Computed values

optB88-vdW run on YMgLa2 (Fm-3m) finished: DOS within ~0.2 eV of EF = 1.356 states/eV per atom, mean Fermi speed = 2.881 10⁵ m/s
HSE06 run on greenockite (CdS), +1% strain applied along the [112̄0] axis finished: theoretical smallest valence-to-conduction band gap at the same k-point = 1.971 eV [measured: unstrained CdS (P63mc): band gap 2.4 eV (295 K)]
HSE06 run on rhombohedral SnZrI₆ (R3̄, rhombohedral) (remark: without LO-TO splitting) finished: top zone-centre optical mode = 161 cm-1
r2SCAN run on MgHg3Se2Te2 (Cmm2) finished: cell parameter a = 8.974 Å, lattice parameter b = 8.983 Å, unit-cell parameter c = 6.309 Å, mass density = 6.786 g cm⁻³, average nearest-neighbor distance = 2.685 Å
PBEsol run on trigonal NaHf₂N₃ (P3̄m1, trigonal) finished: lowest optical phonon frequency at Γ (imaginary shown as negative) = 71.70 cm-1, average ε∞ = 7.536, direction-averaged lattice contribution to the thermal conductivity at 300 K = 17.05 W/m-K, in-plane (⊥ c) lattice thermal conductivity at 300 K = 23.35 W/m-K, c-axis κ_lat at 300 K = 4.445 W/m-K, orientation-averaged phonon thermal conductivity at 300 K for isotopically pure material = 17.24 W/m-K
HSE06 run on MnRuPtAl (F-43m) finished: net spin moment = 1.11 Bohr magnetons per atom
PET-MAD-S 1.6 (machine-learned potential) run on hexagonal MgZr₄InC₂ (P6̄m2, hexagonal) finished: volume = 18.8 Å3/atom
r2SCAN run on tetragonal ordered Sn₀.₅Ge₀.₅N (I4̄2d, tetragonal) finished: formation energy per atom = 0.34 eV/atom
SevenNet-l3i5 (machine-learned potential) run on half-Heusler MgAuSn finished: volume = 23.1 Å3/atom [measured: volume 21.95 Å³/atom (diffraction)]
HSE06 run on Hf3MoC2Si2 (P3m1) (remark: doubtful: it includes the strain energy of another functional's geometry) finished: formation energy per atom = -0.70 eV/atom
MACE-MPA-0 (machine-learned potential) run on MgZrIrCo (F-43m) (remark: without LO-TO splitting) finished: top zone-centre optical mode = 303 cm-1
rVV10 run on XeF2 (I4/mmm) finished: volume = 20.6 Å3/atom
r2SCAN+SOC run on ScGa4AlP6 (P3m1) finished: formation energy per atom = -0.64 eV/atom
r2SCAN run on wurtz-kesterite Cu₂ZnSiS₄, -1% strain applied along the [100] axis finished: lowest optical phonon frequency at Γ (imaginary shown as negative) = 69.22 cm-1, average ε∞ = 6.740, orientationally averaged refractive index in the long-wavelength limit = 2.596
M08-HX run on tetragonal NaMgSbO₄ (I4̄, tetragonal), under 20 GPa finished: theoretical smallest valence-to-conduction band gap at the same k-point = 6.871 eV
DD-r2SCANH+SOC run on La2Te3 (R-3c) finished: theoretical band-gap energy = 2.41 eV [measured: La2Te3 (I-43d): band gap 1.4 eV]
HISS run on Tl2Au2Se3S (Amm2), +1.2% uniaxial strain along [010] finished: volume = 27.4 Å3/atom
HSE06 run on tetragonal Rb₂LiZrOF₅ (I4mm, tetragonal) finished: volume = 15.7 Å3/atom
HSEsol+SOC run on orthorhombic TaRh₂ (Cmmm, orthorhombic), (001)-plane biaxial strain: +0.8% finished: volume = 14.6 Å3/atom
r2SCAN run on monoclinic Ti₁₀CdIn (C2/m, monoclinic), -3% strain applied along the [100] axis finished: DOS within ~0.4 eV of EF = 1.242 states/eV per atom, E(ε) − E(0) = 3.204 meV per atom, axial stress under uniaxial loading (tensile positive) = -1.672 GPa
r2SCAN run on Na3AgAu2C6 (C2/m) finished: mean Ag–neighbor distance (2 nearest neighbors) = 2.037 Å, mean Au–neighbor distance (2 nearest neighbors) = 1.983 Å
r2SCAN run on 9R-BaRuO₃ (R3̄m, rhombohedral), -1.6% strain applied along the [0001] axis finished: DOS within ~0.4 eV of EF = 0.598 states/eV per atom, E(ε) − E(0) = 2.472 meV per atom, axial stress under uniaxial loading (tensile positive) = -3.599 GPa
HSE06+D3(BJ) run on rhombohedral TaSe₂ (R3̄m, rhombohedral) finished: lowest optical phonon frequency at Γ (imaginary shown as negative) = 154.7 cm-1
PBEsol run on tetragonal RbLiTe (P4/nmm, tetragonal) finished: volume = 31.4 Å3/atom
r2SCAN run on rhombohedral Mg₃Zr₂ (R3̄m, rhombohedral), (0001)-plane biaxial strain: +3% finished: lowest optical phonon frequency at Γ (imaginary shown as negative) = 66.51 cm-1
MACE-MPA-0 (machine-learned potential) run on tetragonal PdCuAsSe (P4/nmm, tetragonal) finished: lowest optical phonon frequency at Γ (imaginary shown as negative) = -47.83 cm-1
MS2 run on hexagonal BaCuSn (P6̄m2, hexagonal) (remark: doubtful: it includes the strain energy of another functional's geometry) finished: formation energy per atom = -0.39 eV/atom
SCAN run on Sc6Bi2PS3 (C2/m) (remark: doubtful: it includes the strain energy of another functional's geometry) finished: formation energy per atom = -1.54 eV/atom
r2SCAN run on tetragonal LaCuN (P4/nmm, tetragonal) finished: mass density = 7.050 g cm⁻³, average nearest-neighbor distance = 2.163 Å, cell parameter a = 3.670 Å, unit-cell parameter c = 7.569 Å, average distance from the Cu site to its first coordination shell = 2.016 Å
HSE06 run on Ba2Au3Si (Pmm2) finished: formation energy per atom = -0.62 eV/atom
HSE06 run on Ba2ZnF6 (P-3m1) finished: theoretical smallest valence-to-conduction band gap at the same k-point = 8.342 eV
r2SCAN run on CsRb2K3TeS2Se3 (P1) finished: volume = 38.3 Å3/atom